MACE-MPA-0+D3(BJ) (machine-learned potential) predicts that tetragonal barium titanate has a cell volume per atom of 13.0 A^3/atom. In the lab, it shows a volume of 12.85 Å³/atom (diffraction).

PBE predicts that YScAl4N6 (Cm) (-0.75% biaxial strain in the (001) plane) has a cell volume per atom of 10.2 A^3/atom.

PET-OMat-S (machine-learned potential) gives Fe6Co6PtNi (P4mm) (+0.5% biaxial strain in the (100) plane) a cell volume per atom of 11.8 A^3/atom.

rigid-ion Morse (force field) gives MgZnO2 (Cm) a cell volume per atom of 11.8 A^3/atom.

PET-OMat-S (machine-learned potential) gives RuFe3C4 (R3) a cell volume per atom of 8.9 A^3/atom.

revPBE predicts that HfSnO4 (P-4m2) has a cell volume per atom of 11.9 A^3/atom.

MACE-MPA-0 (machine-learned potential) gives Ti6CN5 (P2/m) (-3% uniaxial strain along [010]) a cell volume per atom of 9.5 A^3/atom.

PBE predicts that HfRuN2 (P-6m2) has a cell volume per atom of 11.2 A^3/atom.

rev-vdW-DF2 predicts that face-centered cubic thallium has a cell volume per atom of 30.3 A^3/atom. Experimentally, Tl (P63/mmc) has a volume of 28.57 Å³/atom (297 K, diffraction).

PBE gives Sc2InGaS6 (R3) a cell volume per atom of 21.1 A^3/atom.

PBE+D3(BJ) gives WMo2S6 (Cm) (+1.5% uniaxial strain along [010]) a cell volume per atom of 17.4 A^3/atom.

WC predicts that TaSi (Fm-3m) has a cell volume per atom of 16.7 A^3/atom.